Simulation summary

Crystal & Symmetry & System & observed & Functional & Result \\
\hline
NaInO₂ (sodium indium oxide) & R3̄m, no. 166 & uniaxial [0001] strain of -2.25% & - & PBE+D4 & strain energy 2.851 meV/atom; applied uniaxial stress (σ > 0 for tension) -2.932 GPa \\
cubic CdCl₃Cs & Pm3̄m, no. 221 & - & CdCl3Cs (P63/mmc): optical gap 4.75 eV (optical absorption) & DFT-r2SCAN & calculated lowest direct band-gap energy E_dir 2.964 eV \\
CuAu-ordered GaAlN2 & P-4m2 & +2.4% biaxial strain in the (001) plane & - & DFT-PBEsol & me* 0.25 m₀ \\
CN₂VZr₂ & P3m1, no. 156 & - & - & r²SCAN+rVV10 & average volume per atom 11.1 A^3/atom \\
zinc blende SeZn & F4̄3m, no. 216 & (110)-plane biaxial strain: +1% & unstrained SeZn (zincblende, F-43m): band gap 2.67 eV & GW (G0W0 from PBE) & calculated lowest direct band-gap energy E_dir 2.254 eV \\
GaSb-I & - & at 4 GPa & GaSb (F-43m) at ambient pressure: electron mass 0.041 m_e (300 K) & MS2 & me* 0.13 m₀ \\
BrCsO₃ & R3m, no. 160 & - & a = 6.506, c = 8.23 Å (hexagonal) & DFT-r2SCAN & a 6.510 Å; unit-cell edge length c 8.203 Å; density ρ 4.315 g/cm³; ⟨dNN⟩ 1.982 Å; average bond length from Cs to its 9 closest atoms 3.274 Å \\
LiBaF3 & Pm-3m & - & - & DFT-PBEsol & average volume per atom 12.5 A^3/atom \\
w-BN & P63mc & - & Knoop hardness 33.3 GPa (Knoop microhardness), longitudinal speed of sound 16000 m/s (wurtzite, orientational average, inelastic X-ray scattering), transverse speed of sound 11450 m/s (wurtzite, orientational average, inelastic X-ray scattering), Debye temperature 1460 K (w-BN (wurtzite)); BN (cubic, F-43m): Poisson's ratio 0.121 (298 K, isotropic aggregate average from single-crystal elastic constants) & PET-MAD-S 1.6 (machine-learned potential) & c44 316.3 GPa; Poisson's ratio (Voigt–Reuss–Hill average) 0.116; empirically predicted hardness HV 56.77 GPa; polycrystalline longitudinal sound velocity 15.73 km s⁻¹; speed of sound (shear waves, polycrystal) 10.37 km s⁻¹; Debye temperature ΘD from the average sound velocity 1871 K \\
Ga₂AlP₃ (gallium aluminum phosphide) & I4̄m2, no. 119 & - & - & DFT-PBEsol & G_Hill 50.55 GPa; Young's modulus (Voigt–Reuss–Hill average) 126.7 GPa; c11 162.4 GPa; c12 32.30 GPa; c13 62.25 GPa \\
rock salt NSc & - & at 1.5 GPa & NSc (Fm-3m) at ambient pressure: Debye temperature 721 K & DFT-PBEsol & Poisson's ratio (Voigt–Reuss–Hill average) 0.194; polycrystalline longitudinal sound velocity 10.06 km s⁻¹; speed of sound (shear waves, polycrystal) 6.198 km s⁻¹; Debye temperature ΘD from the average sound velocity 912.4 K \\
2H-Si & - & (0001)-plane biaxial strain: +1% & unstrained Si (Fd-3m): smallest direct gap 3.5 eV (approximate value) & GW (G0W0 from PBE) & calculated lowest direct band-gap energy E_dir 1.455 eV \\